compound & symmetry & system & theory & volume per atom [A^3/atom] & measured \\
\hline
In2 S1 Sn1 & I-42d, No. 122 & - & r²SCAN+rVV10 & 30.6 & - \\
perovskite potassium magnesium fluoride & Pm-3m, No. 221 & - & r²SCAN+rVV10 & 12.4 & volume = 12.67 Å³/atom (diffraction) \\
ScAl2B6 & P6/mmm & - & r2SCAN & 8.9 & - \\
scandium monogermanide & Fm-3m, No. 225 & non-spin-polarized & r2SCAN & 21.0 & - \\
O6 Y3 Zr1 & R-3, No. 148 & - & r²SCAN+rVV10 & 14.4 & - \\
Mo4 Nb1 & I4/mmm, No. 139 & - & r2SCAN & 16.1 & - \\
Ca1 Ir2 Zr2 & I4/mmm, No. 139 & - & r2SCAN & 19.9 & - \\
Ta44MnB90 & C2/m & - & PBEsol & 9.0 & - \\
Ba2 Bi1 Nb1 O6 & R-3, No. 148 & - & r²SCAN+rVV10 & 15.6 & - \\
Ag1 Bi1 Br4 & P2/m, No. 10 & - & r²SCAN+rVV10 & 31.0 & - \\
C2 Ta2 Ti1 & C2/c, No. 15 & - & PBEsol & 12.5 & - \\
wurtzite magnesium sulfide & - & - & r2SCAN & 22.7 & MgS (Fm-3m): volume = 17.61 Å³/atom (diffraction) \\
Cu3 Dy4 Ga1 & R-3m, No. 166 & - & r2SCAN & 20.9 & - \\
Cd1 Pd6 V1 & P4/mmm, No. 123 & - & r2SCAN & 15.1 & - \\
TbFeAl & Amm2 & - & r2SCAN & 18.5 & - \\
CoP3 & Im-3 & - & r2SCAN & 14.2 & volume = 14.33 Å³/atom (diffraction) \\
skutterudite Co2Ge3S3 & R-3 & - & r2SCAN & 16.0 & - \\
Tm2V3Ge4 & P21/c & - & r2SCAN & 17.1 & - \\
Ag1 Au3 I8 Rb2 & C2/c, No. 15 & - & r²SCAN+rVV10 & 36.2 & volume = 36.73 Å³/atom (diffraction) \\
FeCrTeO6 & P42nm & - & r²SCAN+U & 10.6 & - \\
Au1 Bi2 Ni1 & P-3m1, No. 164 & - & r²SCAN+rVV10 & 22.1 & - \\
O10 P3 Pb2 & Cm, No. 8 & - & r2SCAN & 13.3 & - \\
As1 B1 Cd3 O7 & Pna21, No. 33 & - & r2SCAN & 13.1 & - \\
Cs15KTa8I48 & F-43m & - & r²SCAN+rVV10 & 41.8 & - \\
GdCoSi2 & Amm2 & - & r2SCAN & 16.6 & - \\
B2 H2 K2 O18 P4 Y2 & P-1, No. 2 & - & r2SCAN & 12.8 & - \\
Ge2 In6 O9 Pt1 & Fm-3m, No. 225 & - & r²SCAN+rVV10 & 14.2 & volume = 14.14 Å³/atom (293 K, diffraction) \\
Zr2Ti3Ge4 & Pnma & - & r2SCAN & 17.1 & - \\
Mo2 Ti1 V1 & Fm-3m, No. 225 & - & r2SCAN & 14.9 & - \\
Mo1 N6 Zr3 & Cmc21, No. 36 & - & r2SCAN & 12.4 & - \\
MgSb4Te7 & P-3m1 & - & HSE06+D3 & 29.5 & - \\
Cd4 Mg1 Se5 & I-4, No. 82 & - & r²SCAN+rVV10 & 27.9 & - \\